Calculated properties

YPbPS [P4/mmm], +2.4% biaxial strain in the (001) plane; DFT (PBE); N(E) within ~0.2 eV of EF 0.084 states/eV per atom; strain energy per atom 14.91 meV atom⁻¹; avg. in-plane stress (+ = tension) 3.891 GPa
FeAlNP [P3m1, #156], using the FeAlNAs cell parameters; PW91; N(E) within ~0.2 eV of EF 0.777 states/eV per atom; average Fermi velocity 2.488 10⁵ m/s; spin polarization near EF -42.73 %; max. atomic spin moment ms 3.244 μB
SrSn3O4 [Cm, #8]; rev-vdW-DF2; electron effective mass 0.73 m_0
SnGeS3Se [P3m1]; PBE+D3(BJ); average volume per atom 21.6 Å³ per atom
ordered Ba0.5Ca0.5TiO3 [Amm2, #38], -0.5% (001) biaxial strain; DFT (PBE); calculated band-gap energy 2.27 eV
Au2SiP2 [Cmcm, #63]; r2SCAN meta-GGA; average volume per atom 19.7 Å³ per atom
CdZn4S4Se [R3m]; DFT (PBEsol); average volume per atom 20.9 Å³ per atom
CoAg [P-6m2, #187], -1% (11-20) biaxial strain; DFT (PBEsol); N(E) within ~0.2 eV of EF 1.178 states/eV per atom; average Fermi velocity 2.945 10⁵ m/s; spin polarization near EF -74.29 %; max. atomic spin moment ms 1.734 μB; avg. in-plane stress (+ = tension) -2.461 GPa
ordered PdGe0.25Si0.75 [Pm, #6]; r2SCAN meta-GGA; cell parameter a 5.622 angstrom; b-axis length 3.489 angstrom; unit-cell parameter c 6.173 angstrom; density ρ 7.989 g/cc; mean nearest-neighbour (NN) spacing 2.447 angstrom; angle between the a and c axes of the conventional cell 90.03 °
O3-potassium chromium disulfide, using the KTiS2 cell parameters; DFT (PBEsol); magnetization M 0.75 μ_B/atom
β-gallium oxide, uniaxial strain ε = +1% along [010]; DFT (PBEsol); average volume per atom 10.6 Å³ per atom; vs measured: unstrained Ga2O3 (C2/m): volume 10.44 Å³/atom (273 K, diffraction)
PtNi3Ge2Si2 [Pm, #6]; DFT-LDA; formation energy -0.47 eV/atom